Simulation summary

We ran HSE06 hybrid DFT on Li6Ag2B (Fm-3m, No. 225) (cell parameters taken from Pd6Ag2B) and found that its density of states N(E) averaged over approximately E_F ± 0.2 eV is 0.352 states/eV per atom.
We ran rMS-RPBEl on NbRuSi (P-6m2) (on the lattice of NbRuGe) and found that its density of states N(E) averaged over approximately E_F ± 0.2 eV is 0.526 states/eV per atom and its mean magnitude of the group velocity on the Fermi surface is 5.405 10⁵ m/s.
We ran DFT-LDA on Sn2AsTe (R-3m, No. 166) and found that its density of states N(E) averaged over approximately E_F ± 0.2 eV is 0.540 states/eV per atom.
When Ta4GaC2P (P-6m2, No. 187) is calculated with MS-B86bl, the density of states N(E) averaged over approximately E_F ± 0.2 eV is 0.322 states/eV per atom.
We ran DFT-LDA on ZnNi2Si2 (I4/mmm, No. 139) and found that its density of states N(E) averaged over approximately E_F ± 0.2 eV is 0.442 states/eV per atom.
When TaAlCu4 (F-43m, No. 216) is calculated with HSE06 hybrid DFT, the density of states N(E) averaged over approximately E_F ± 0.2 eV is 0.690 states/eV per atom, the modulus of rigidity (Hill average) is 46.60 GPa, the Hill-averaged Young's modulus is 127.0 GPa, the c11 is 193.4 GPa, the c12 is 135.6 GPa and the c44 is 64.17 GPa.
We ran WC on HfVAl2 (P4/mmm, No. 123) and found that its density of states N(E) averaged over approximately E_F ± 0.2 eV is 0.664 states/eV per atom and its mean magnitude of the group velocity on the Fermi surface is 3.644 10⁵ m/s.
When α-ditungsten carbide (P-3m1, No. 164) is calculated with LAK, the density of states N(E) averaged over approximately E_F ± 0.2 eV is 0.460 states/eV per atom and the mean magnitude of the group velocity on the Fermi surface is 7.038 10⁵ m/s.
When B2 PdLi is calculated with GW (G₀W₀@PBEsol), the density of states N(E) averaged over approximately E_F ± 0.2 eV is 0.376 states/eV per atom and the mean magnitude of the group velocity on the Fermi surface is 8.123 10⁵ m/s.
When ZrAuF6 (P-1) is calculated with r²SCAN+D3(BJ), the density of states N(E) averaged over approximately E_F ± 0.2 eV is 0.557 states/eV per atom.
We ran HSE06 hybrid DFT on Fe3N (P6322) and found that its density of states N(E) averaged over approximately E_F ± 0.2 eV is 0.293 states/eV per atom, its spin polarization near E_F is -43.01 % and its highest spin moment of any atom is 3.271 Bohr magnetons. When it is measured, the ordered moment is 2.2 μB (powder, for Fe, 4.2 K, time-of-flight neutron diffraction).
When Sn3C5 (P-43m, No. 215) is calculated with SCAN, the density of states N(E) averaged over approximately E_F ± 0.2 eV is 0.170 states/eV per atom.